DFT results

compound & space group & functional & bulk modulus K [GPa] & measured \\
\hline
MgIn2O4 & P4122 & r²SCAN & 155 & - \\
MgBa$_{2}$PoO$_{6}$ & #225 & r²SCAN & 116 & - \\
KB5C & P31 & r2SCAN+rVV10 & 158 & - \\
Nb$_{8}$CsSi$_{2}$Te$_{8}$ & #83 & r2SCAN+rVV10 & 33 & - \\
AlZnAsTe & #31 & r²SCAN & 61 & - \\
Au$_{4}$Cu$_{20}$La$_{3}$Ba & #6 & GGA-PBEsol & 115 & - \\
Pd11Sb2As2 & Fd-3m & r²SCAN & 163 & - \\
Ba$_{3}$GeO$_{5}$ & #140 & r²SCAN & 78 & - \\
Mg$_{26}$SiTe$_{27}$ & #160 & r²SCAN & 36 & - \\
CrScMgS$_{4}$ & #74 & r²SCAN & 80 & - \\
Zr$_{10}$CsO$_{4}$N$_{8}$ & #11 & r²SCAN & 133 & - \\
Ga$_{2}$Cu$_{2}$Ca$_{5}$As$_{4}$S$_{2}$ & #160 & r2SCAN+rVV10 & 67 & - \\
MgRu2Al2 & I4/mmm & GGA-PBEsol & 141 & - \\
AuCu3-type YIn3 & Pm-3m & r²SCAN & 61 & - \\
TaHfSi & #139 & r²SCAN & 173 & - \\
BP & #136 & r²SCAN & 156 & BP (zinc blende, F-43m): bulk modulus 174 GPa (powder, 300 K, XRD in diamond anvil cell) \\